DFT results

Q: What does PET-OMat-S (machine-learned potential) give for ZnNiSb2 (space group P-3m1)?
A: The shear modulus (Hill average) is 28.75 GPa, the Young's modulus (Hill average) is 76.12 GPa, the elastic constant C11 is 112.6 GPa, the elastic constant C12 is 54.56 GPa, the elastic constant C13 is 50.91 GPa and the elastic constant C33 is 110.5 GPa.

Task: estimate the r2SCAN result for ordered Sr0.5Ca0.5F2 (space group R-3m) (remark: doubtful: it includes the strain energy of another functional's geometry).
Answer: energy of formation -4.24 eV per atom

Task: estimate the SevenNet-l3i5 (machine-learned potential) result for MnP-type FeP (+2% biaxial strain parallel to (010)).
Answer: volume 11.3 Å³ per atom
In the lab, unstrained FeP (Pnma) shows a volume of 11.80 Å³/atom (diffraction).

Q: What does PBEsol give for ordered Hf0.5Zr0.5O2 (space group Pc) (-0.5% biaxial strain parallel to (010))?
A: The energy relative to the unstrained cell is 0.456 meV/atom and the mean in-plane stress, positive in tension is -1.228 GPa.

Q: What does LAK give for a sheet of TiZrHfSe6 (ε_biax = -0.75% in plane)?
A: The electron affinity is 5.17 eV.

Task: estimate the PBE+U result for MnTlPO4 (space group P21/c).
Answer: volume 15.9 Å³ per atom

Task: estimate the PBEsol result for Ti2Pb2P3F3 (space group Pmmm) (-4.5% biaxial strain parallel to (001)).
Answer: volume 16.3 Å³ per atom

Q: What does PBE+D3(BJ) give for W3NbS7Se (space group Pm)?
A: The shortest distance from Se to its first shell of neighbours is 2.534 Å and the longest distance from Se to its first shell of neighbours is 2.537 Å.

Task: estimate the PBEsol result for HfSrP2 (space group R-3m) (at 1.5 gigapascals).
Answer: volume 21.5 Å³ per atom

Q: What does RPBE give for α-V2O5 (+1% biaxial strain parallel to (100))?
A: The mean electron mass is 2.79 electron masses.

Task: estimate the PBE result for NiNbSi (space group F-43m).
Answer: bulk modulus 177 GPa

Task: estimate the GFN1-xTB (tight binding) result for Ag.
Answer: volume 18.9 Å³ per atom
Experiment gives Ag (Fm-3m) a volume of 16.87 Å³/atom (diffraction).

Task: estimate the LDA result for Ga2Se2Te (space group R-3m).
Answer: bulk modulus 43 GPa

Task: estimate the PBEsol result for MgBaC2O6 (space group R-3c) (at 4 gigapascals).
Answer: calculated smallest direct gap 4.387 eV

Task: estimate the LDA result for wurtzite CdO (remark: doubtful).
Answer: shear modulus (Hill average) 14.68 GPa, Young's modulus (Hill average) 42.17 GPa, elastic constant C11 144.2 GPa, elastic constant C12 114.5 GPa, elastic constant C13 100.6 GPa and elastic constant C33 107.5 GPa

Q: What does r2SCAN give for Ba2BiTaO6 (space group R-3) (+1.6% biaxial strain in the (0001) plane)?
A: The energy relative to the unstrained cell is 5.902 meV/atom and the mean in-plane stress, positive in tension is 3.715 GPa.

Q: What does LAK give for Mn2Sr2O5 (space group P4/mmm) (nonmagnetic calculation)?
A: The density of states within about 0.2 eV of the Fermi level is 0.883 states/eV per atom.

Task: estimate the PET-OMat-S+D3(BJ) (machine-learned potential) result for ordered Sc0.5In0.25Al0.25N (space group R-3m) ((0001)-plane biaxial strain: +2.4%, cell clamped out of plane).
Answer: energy relative to the unstrained cell 19.14 meV/atom and mean in-plane stress, positive in tension 11.28 GPa

Q: What does SCAN give for Pd3TaTi2Si3 (space group Amm2) (applied [010]–[100] shear of +3%)?
A: The density of states within about 0.2 eV of the Fermi level is 0.450 states/eV per atom.

Task: estimate the PET-OMAD-S (machine-learned potential) result for AlSc2N3 (space group C2/m).
Answer: energy of formation -1.78 eV per atom

Task: estimate the PET-OMAD-S (machine-learned potential) result for rutile WO2 (space group P42/mnm).
Answer: volume 11.0 Å³ per atom
Measurements on WO2 (P21/c) find a volume of 11.09 Å³/atom (diffraction).

Q: What does PBE+D3(BJ) give for GaAgCl4 (space group C2/m)?
A: The volume is 22.9 Å³ per atom.

Q: What does LDA give for MgZnO2 (space group C2/m)?
A: The calculated smallest direct gap is 2.277 eV.
Experiment gives MgZnO2 (alloy, P63mc) a band gap of 4.5 eV (film).

Task: estimate the PBE result for V5O12 (space group C2).
Answer: density 3.012 g/cm³, mean distance to the nearest neighbour 1.701 Å, lattice constant a 10.04 Å, lattice constant b 8.767 Å, lattice constant c 5.955 Å and β of the conventional cell 110.1 °

Q: What does EAM (force field) give for CoCuAl (space group Imma)?
A: The lowest optical phonon at the zone centre (negative if imaginary) is 11.22 cm⁻¹.

Task: estimate the PBEsol result for Al3GaEu (space group I-4m2).
Answer: volume 20.3 Å³ per atom

Task: estimate the WC result for SnCuEr (space group F-43m).
Answer: net moment 0.89 μB per atom

Task: estimate the revPBE+D3(BJ) result for Bi2Te3 (space group R-3m).
Answer: volume 32.7 Å³ per atom
When Bi2Te3 (R-3m) is measured, the volume is 33.87 Å³/atom (diffraction).

Task: estimate the PBE result for MnFePt6 (space group P4/mmm).
Answer: energy of formation -0.28 eV per atom

Task: estimate the r2SCAN result for Ni20B6Sn3 (space group Fm-3m) (ε_[111] = +3%, uniaxial).
Answer: volume 10.3 Å³ per atom
Measurements on unstrained Ni20B6Sn3 (Fm-3m) find a volume of 10.26 Å³/atom (diffraction).

Task: estimate the PET-OMAD-S (machine-learned potential) result for ZnPb2H6 (space group I4/mmm).
Answer: volume 10.9 Å³ per atom

Q: What does HSE06@PBE give for α-Ga2O3 (space group R-3c)?
A: The calculated band gap is 4.40 eV.
Experiment gives it a band gap of 5.1 eV (α, corundum).